First-principles data

Formula, Symmetry, Functional, Mean atomic volume [A^3/atom], expt.
Nb5CN4, I4/m, DFT-PBE, 10.9, -
Te5Se, C2, PBE+D3(BJ), 30.7, -
niobium tungsten chromium phosphide NbW2CrP2, P4mm, DFT-r2SCAN, 14.5, -
orthorhombic argentic fluoride, -, r²SCAN+D3(BJ), 13.6, volume = 13.80 Å³/atom (diffraction)
Mg2Cr2P2BrCl, Cmm2, DFT-PBEsol, 23.3, -
GaSbSe2Te, R3m, PBE+D3(BJ), 25.3, -
Cs4GaB3Se12, P1, DFT-PBE, 31.9, -
HfZrSi2S2, Imma, DFT-r2SCAN, 16.8, -
Mg3NP, Pnma, DFT-PBE, 14.7, -
β-thorium chloride, -, MACE-MPA-0 (machine-learned potential), 28.2, volume = 26.88 Å³/atom (diffraction)
HfWC2, P-6m2, PET-OMAD-S (machine-learned potential), 11.4, -
Pb2SSe, P4mm, DFT-PBEsol, 27.1, -
GaVC2, P63mc, DFT-PBEsol, 12.0, -
ZrSnS2Se2, Pm, MACE-MPA-0+D3(BJ) (machine-learned potential), 24.0, -
WMoGe2Si2, Amm2, PET-MAD-S 1.6 (machine-learned potential), 14.1, -
tantalum tungsten carbide Ta4WC5, C2/m, DFT-PBEsol, 10.8, -